Within HSE06, kesterite Ag2ZnSnS4 (pressure: 8 GPa) is found to have an average volume per atom of 20.9 Å^3/atom.

Within HSE06, Ba2 I6 Rb1 Tl1 in R3, #146 is found to have an average volume per atom of 54.5 Å^3/atom.

rock-salt TiC (+2% axial strain in the [111] direction) was studied in TM, where its average volume per atom equals 10.2 Å^3/atom. When unstrained TiC (Fm-3m) is measured, the volume is 10.13 Å³/atom (diffraction).

Within r2SCAN, calcite CaCO3 in R-3c, #167 is found to have an average volume per atom of 12.3 Å^3/atom. Experiment gives it a volume of 12.24 Å³/atom (diffraction).

B3 V1 in R-3m, #166 was studied in vdW-DF3-opt2, where its average volume per atom equals 8.3 Å^3/atom.

Within HSE06, Ti6HfTa2In3 in Cmmm is found to have an average volume per atom of 18.6 Å^3/atom.

Within LDA+U, CuGaS2 in R-3m is found to have an average volume per atom of 18.4 Å^3/atom. In experiments on CuGaS2 (I-42d), the volume is 18.72 Å³/atom (diffraction).

Within r2SCAN+rVV10, Mo1 Ni1 Ru2 in P-6m2, #187 is found to have an average volume per atom of 13.3 Å^3/atom.

Cl3 F1 Rb2 V1 in Immm, #71 (+1.6% axial strain in the [001] direction) was studied in r2SCAN (remark: not the ground state), where its average volume per atom equals 25.5 Å^3/atom.

Al3 P1 Sb2 in Imm2, #44 (biaxially strained by +3% in the (001) plane) was studied in r2SCAN, where its average volume per atom equals 26.9 Å^3/atom.

Within r2SCAN, hcp Hf (biaxially strained by +1% in the (10-10) plane) is found to have an average volume per atom of 22.6 Å^3/atom. In the lab, unstrained Hf (P63/mmc) shows a volume of 22.38 Å³/atom (diffraction).

Ca3 O6 W1 in C2/m, #12 (+3% axial strain in the [100] direction) was studied in PBEsol, where its average volume per atom equals 13.1 Å^3/atom. In the lab, unstrained Ca3 O6 W1 (P21/c) shows a volume of 12.91 Å³/atom (diffraction).

Within optB88-vdW, ordered Al0.75In0.25Se in Pm-3m, #221 is found to have an average volume per atom of 23.2 Å^3/atom.

K1 La2 Nb1 O6 in C2/m, #12 (biaxially strained by +2% in the (001) plane) was studied in r2SCAN, where its average volume per atom equals 16.2 Å^3/atom.

Within LDA, CaSnO3 in R3c is found to have an average volume per atom of 12.5 Å^3/atom. As measured, CaSnO3 (Pm-3m) has a volume of 10.97 Å³/atom (diffraction).

Ni1 Pd4 in I4/mmm, #139 (-2% axial strain in the [110] direction) was studied in MEAM (force field), where its average volume per atom equals 14.0 Å^3/atom.

Within SevenNet-l3i5 (machine-learned potential), Cu2 In2 S1 Se3 in C2, #5 (pressure: 4 GPa) is found to have an average volume per atom of 23.0 Å^3/atom.

wurtzite GaAs (biaxially strained by -1% in the (11-20) plane) was studied in bond-order (force field), where its average volume per atom equals 22.4 Å^3/atom. In the lab, unstrained GaAs (F-43m) shows a volume of 22.59 Å³/atom (diffraction).

Within PBEsol, In3 N2 P1 in P3m1, #156 is found to have an average volume per atom of 18.4 Å^3/atom.

Within HISS, TiPd7 in Fm-3m (+1.5% biaxial strain in the (001) plane) is found to have an average volume per atom of 15.0 Å^3/atom.

BaSrRhGe in R3m was studied in PBEsol, where its average volume per atom equals 33.8 Å^3/atom.

Within BLYP, Ag2 La1 Si2 in Fmmm, #69 is found to have an average volume per atom of 21.4 Å^3/atom. In experiments on Ag2 La1 Si2 (I4/mmm), the volume is 19.63 Å³/atom (diffraction).

Mn1 Ni4 Pt1 in Cmmm, #65 (+0.75% axial strain in the [100] direction) was studied in PBEsol, where its average volume per atom equals 11.6 Å^3/atom.

Within PBEsol, Ni2 Si2 Zr1 in I4/mmm, #139 is found to have an average volume per atom of 13.4 Å^3/atom. In the lab, it shows a volume of 13.61 Å³/atom (diffraction).

Al3 Ru2 Ti1 in P4/mmm, #123 was studied in HISS, where its average volume per atom equals 14.0 Å^3/atom.

Within HSE06, Al4NAs3 in Amm2 (+2% biaxial strain in the (010) plane) is found to have an average volume per atom of 19.7 Å^3/atom.

Ga4 S2 Se1 Te1 in R3m, #160 was studied in HSE06+D3(BJ), where its average volume per atom equals 23.5 Å^3/atom.

Within LDA, Ge2 O6 Sc1 Ta1 in Amm2, #38 is found to have an average volume per atom of 12.8 Å^3/atom.

O1 Se1 Zn2 in P3m1, #156 (pressure: 1 GPa) was studied in r2SCANh, where its average volume per atom equals 16.7 Å^3/atom.

Ni1 Pt1 Si1 in P3m1, #156 (+1.2% axial strain in the [1-100] direction) was studied in PBEsol, where its average volume per atom equals 13.2 Å^3/atom.

Lu1 Ni4 Sn1 in F-43m, #216 was studied in PBEsol, where its average volume per atom equals 13.7 Å^3/atom. When it is measured, the volume is 14.18 Å³/atom (diffraction).

Nb5Cr in Cmmm was studied in r2SCAN, where its average volume per atom equals 17.0 Å^3/atom.